| compound | space group | case | experimental value | functional | remark | result |
|---|---|---|---|---|---|---|
| Be2SSe | I-42d | at 8 GPa | - | r2SCAN | - | minimum optical phonon frequency ω_min at the Γ point (imaginary modes negative) 167.3 cm⁻¹; mean electronic dielectric constant ε_∞ 5.418; n_avg (long-wavelength limit, mean over directions) 2.328; n_e − n_o 0.000 |
| TiTa₅C₆ | P3̄m1 | - | - | WC | - | near-Fermi-level density of states (DOS, window half-width ≈ 0.4 eV) 0.313 states/eV per atom |
| Hf₂SnSe₆ | P3̄m1 | +1.5% isotropic strain within the (0001) plane | - | rVV10 | - | minimum optical phonon frequency ω_min at the Γ point (imaginary modes negative) 17.43 cm⁻¹ |
| Cd₂SnGeP₄ | I4̄ | - | - | optB88-vdW | - | m_h* (harmonic average over directions) 0.131 m_0 |
| Pt₃Al | I4/mcm | - | - | optPBE-vdW | - | volume per atom 15.3 Å3/atom |
| NbSi | Fm3̄m | - | - | LDA | doubtful: it includes the strain energy of another functional's geometry | total energy with respect to the Cmcm structure 362.6 meV/atom |
| CsKNaAu₃Bi₂ | R3m | - | - | r2SCAN | - | formation enthalpy -0.42 eV/atom |
| AlN (aluminum nitride) | P6₃/mmc | - | AlN (P63mc): volume = 10.43 Å³/atom (diffraction) | LAK | - | volume per atom 8.4 Å3/atom |
| CaAgSbO4 | I-4 | - | - | PBEsol | - | volume per atom 19.2 Å3/atom |
| MgLaGe₂ | P4/mmm | - | - | optPBE-vdW | - | formation enthalpy -0.48 eV/atom |
| SnGe₅Se₅Te | P3m1 | under 1.5 GPa | - | LDA | without LO-TO splitting | highest Γ-point phonon frequency 202 cm⁻¹ |
| W₅Mo₄ | I4/mmm | -2% isotropic strain within the (100) plane | - | PET-OMAD-S (machine-learned potential) | - | volume per atom 15.2 Å3/atom |
| Al₂AsSb | I4̄2d | -1.2% isotropic strain within the (001) plane | - | mTASK | - | theoretical bandgap energy 2.36 eV |
| SrO₂ (strontium peroxide) | Immm | uniaxial strain ε = +1% along [100] | - | MACE-MPA-0+D3(BJ) (machine-learned potential) | - | E_strain 0.452 meV/atom; uniaxial tensile stress (negative in compression) 0.936 GPa |
| LaMo5 | P4/mmm | - | - | HSE06 | - | near-Fermi-level density of states (DOS, window half-width ≈ 0.2 eV) 0.747 states/eV per atom |
| LiI (lithium iodide) | P3̄m1 | uniaxial strain ε = -0.5% along [11̄00] | LiI (Fm-3m): highest zone-centre phonon = 144 cm⁻¹ (film, far-infrared transmission) | r2SCAN+D3(BJ) | without LO-TO splitting | highest Γ-point phonon frequency 298 cm⁻¹ |
| NaBaSF | P4/nmm | +3.6% [001] uniaxial strain, lateral dimensions fixed | - | RS-DDH | - | theoretical smallest direct gap 5.146 eV |
| Cd3Hg2STe4 | Imm2 | - | - | r2SCAN | - | volume per atom 33.1 Å3/atom |
| TiTe₂ (titanium ditelluride) | I4/mmm | - | - | LDA | - | net spin moment 0.43 μB/atom |
| BaSnF₆ (barium hexafluorostannate) | R3̄m | - | - | RPA@r2SCAN | - | formation enthalpy -3.28 eV/atom |
| NaLiTa₂S₄ | P3̄m1 | -0.5% isotropic strain within the (0001) plane | - | PBEsol | without LO-TO splitting | highest Γ-point phonon frequency 438 cm⁻¹ |
| Sr3BSbO3 | P63/mmc | - | - | PBEsol | without LO-TO splitting | highest Γ-point phonon frequency 1219 cm⁻¹ |
| Mg₂TeSe | P4/nmm | m/n superlattice, m = 2, n = 2 | - | PET-OMAD-S+D3(BJ) (machine-learned potential) | - | Hill shear modulus 37.83 GPa; polycrystalline Young's modulus (Hill) 93.32 GPa; VRH Poisson's ratio 0.233; longitudinal wave velocity of the polycrystalline aggregate 4.761 km/s; isotropic aggregate V_S 2.808 km/s; Debye characteristic temperature from elastic data 330.2 K |
| L12 TaCo₃ | - | +0.8% isotropic strain within the (111) plane | - | EAM (force field) | - | minimum optical phonon frequency ω_min at the Γ point (imaginary modes negative) 152.4 cm⁻¹ |